Calculated properties

GAM gives SbSr₂ (I4/mmm) a volume of 40.1 Å³/atom. Experiment gives it a volume of 36.29 Å³/atom (diffraction). PET-MAD-S 1.6 (machine-learned potential) gives AlGaMg (I4mm) (remark: without LO-TO splitting) a highest zone-center phonon of 239 cm-1.